Computed values

DFT (r2SCAN) predicts that KLaMn₂O₆ (P4/mmm) (non-spin-polarized) has a DOS within ~0.2 eV of EF of 0.712 states/eV per atom.

revPBE+D3 predicts that CuCd4P3 (P-6m2) (at 1 GPa) has a DOS within ~0.2 eV of EF of 0.270 states/eV per atom.

MACE-MPA-0 (machine-learned potential) gives Ti6IrAg (Pm-3) (remark: without LO-TO splitting) a maximum zone-center phonon frequency (no LO-TO splitting) of 255 cm^-1.

PBE0@PBE gives ordered W₀.₇₅Mo₀.₂₅S₂ (P6̄m2) (biaxial ε∥ = -3%, (0001) plane) a calculated bandgap of 2.04 eV. In experiments on W0.75Mo0.25S2 (alloy, P63/mmc), the band gap is 2.27 eV (1 layer, 300 K, scanning tunnelling spectroscopy).

DFT (PBEsol) gives Cu₄Ga₂O₇ (P6₃/mmc) a DOS within ~0.4 eV of EF of 0.671 states/eV per atom, a spin polarisation near the Fermi level of -36.26 % and a maximum site-projected spin moment of 0.491 μB.

DFT (PBEsol) gives Li2BiSbO6 (R3) (-1.6% biaxial strain in the (0001) plane) a calculated minimum direct band gap of 2.018 eV.

AM05 predicts that ScAl₄BN₆ (P3m1) has an orientationally averaged effective hole mass (harmonic average) of 1.069 m₀.

DFT (PBE) predicts that InAlP2 (P3m1) has an orientationally averaged effective hole mass (harmonic average) of 0.291 m₀.

PET-OMAD-S (machine-learned potential) predicts that TiMoCu6 (Pmm2) (remark: without LO-TO splitting) has a maximum zone-center phonon frequency (no LO-TO splitting) of 274 cm^-1.

DFT (PBE) predicts that InYAl₂N₄ (P4̄2m) has a me* of 0.21 m₀.

rSCAN predicts that HfTaC₂ (C2/m) (C2/m configuration) has a DOS within ~0.4 eV of EF of 0.244 states/eV per atom.

DFT (PBE) predicts that Si3Ge3N8 (Pm) (-1.2% biaxial strain in the (001) plane) has an average volume per atom of 11.4 Å3/atom.

MACE-MPA-0 (machine-learned potential) gives HfNbO₄ (R3̄m) a lowest zone-centre optic mode frequency (negative when imaginary) of 93.97 cm^-1.

DFT (PBE) gives Mg2HoCoCu8 (P63/mmc) a unit cell dimension a of 4.977 Å and a c-axis lattice parameter of 16.24 Å.

MACE-MPA-0 (machine-learned potential) gives HgMnS2 (P3m1) (remark: not the ground state) a lowest zone-centre optic mode frequency (negative when imaginary) of 43.79 cm^-1.

HSE06@PBE predicts that ordered In₀.₅Ga₀.₅Se (R3m) (biaxial ε∥ = +1%, (0001) plane) has a calculated bandgap of 0.69 eV.

DFT (PBE) gives HfSi3O8 (P3m1) a calculated minimum direct band gap of 4.518 eV.

MACE-MPA-0 (machine-learned potential) predicts that ordered Hf₀.₅Zr₀.₅O₂ (Pc) (biaxial ε∥ = +2%, (100) plane) has a ΔE vs. the undeformed cell of 10.46 meV/atom and an average in-plane stress (σxx + σyy)/2 (tensile > 0) of 6.637 GPa.

SevenNet-l3i5 (machine-learned potential) predicts that CaCu5-type LaCo₅ (P6/mmm) (biaxially strained by +2% in the (0001) plane, cell otherwise fixed) has a ΔE vs. the undeformed cell of 8.727 meV/atom and an average in-plane stress (σxx + σyy)/2 (tensile > 0) of 4.624 GPa.

DFT (PBEsol) predicts that CsNaSe (F4̄3m) has a me* of 0.29 m₀.

DFT (PBEsol) predicts that LuLaRu₆Sn₄ (P6/mmm) (at a pressure of 3 GPa) has an average volume per atom of 18.8 Å3/atom.

DFT (PBEsol) gives NbMoB₄ (Pmmm) a DOS within ~0.2 eV of EF of 0.406 states/eV per atom.

DFT (PBE) predicts that ZnGaS₂Cl (P2/m) has a heat of formation of -0.52 eV per atom.

DFT (r2SCAN) gives ordered In₀.₅Ga₀.₂₅Al₀.₂₅P (P4̄m2) (biaxial ε∥ = +0.5%, (001) plane) a calculated bandgap of 1.73 eV. Experimentally, unstrained In0.5Ga0.25Al0.25P (alloy, F-43m) has a band gap of 2.25 eV (disordered alloy, at direct-indirect crossover composition).

Stillinger-Weber (force field) predicts that Cd₃HgZn₂Se₆ (P3m1) (biaxial ε∥ = +1.5%, (0001) plane) has a ΔE vs. the undeformed cell of 4.260 meV/atom and an average in-plane stress (σxx + σyy)/2 (tensile > 0) of 1.725 GPa.

rev-vdW-DF2 gives TiReSe₄ (P6̄m2) a DOS within ~0.2 eV of EF of 0.723 states/eV per atom.

r2SCAN+rVV10 predicts that Ga₃B₃N₅As (P3m1) (biaxially strained by +1.5% in the (0001) plane, cell otherwise fixed) has a DOS within ~0.4 eV of EF of 0.100 states/eV per atom, a ΔE vs. the undeformed cell of 5.850 meV/atom and an average in-plane stress (σxx + σyy)/2 (tensile > 0) of 6.639 GPa.

PBEsol+U gives KCrO₂ (C2/m) a net magnetic moment μ of 0.00 μ_B/atom.

optB88-vdW+U predicts that MnNiC₂O₆ (R3̄) has a net magnetic moment μ of 0.30 μ_B/atom.

DFT (PBEsol) gives rutile-type RhO₂ an average volume per atom of 10.2 Å3/atom.

PET-OMat-S (machine-learned potential) gives ordered PbZr₀.₅Ti₀.₅O₃ (I4/m) (biaxial ε∥ = +1.6%, (001) plane) a ΔE vs. the undeformed cell of 5.402 meV/atom and an average in-plane stress (σxx + σyy)/2 (tensile > 0) of 3.957 GPa.

revPBE gives monoclinic Nb₆C₅ (C2/m) (under uniaxial strain of -1.2% in the [100] direction) a DOS within ~0.4 eV of EF of 0.354 states/eV per atom.